compound; space group; theory; remark; result; experiment
Rb2ScTe3O12; R-3m; HSE06; -; computed bandgap 0.00 eV; -
LaYZn2Ga2; P3m1; r²SCAN; -; "unscreened Drude plasma frequency ħω_p 2.16 eV; smallest principal value of unscreened ħω_p 1.12 eV; position of the lowest plasmon resonance 13.12 eV; −Re(ε)/Im(ε) at a wavelength of 633 nm 0.21; fraction of incident sunlight absorbed by an opaque specimen 44 %; daylight transmittance of a 10 nm film 27 %"; -
K4Pm3AcO8; R-3m; r2SCAN shifted to the HSE06 gap; 4f levels left out; "E_onset (direct absorption, α = 1/μm) 4.99 eV; computed offset of the absorption onset above the band gap 0.07 eV; E_onset (direct absorption, α = 10/μm) 5.53 eV; α_dir(589 nm) 0.00 per μm; theoretical maximum power conversion efficiency of a 0.5 μm thick solar cell from direct absorption 0.0 %"; -
monoclinic Tb2O3; -; r²SCAN; -; "shear elastic modulus 68.4 GPa; E-modulus 179 GPa; Poisson's ratio (μ) 0.31; density 8.70 g/cm^3; hydrostatic bulk modulus 153 GPa; universal anisotropy factor AU 0.89"; density = 8.561 g/cm³ (monoclinic), bulk modulus = 133 GPa (powder, synchrotron XRD)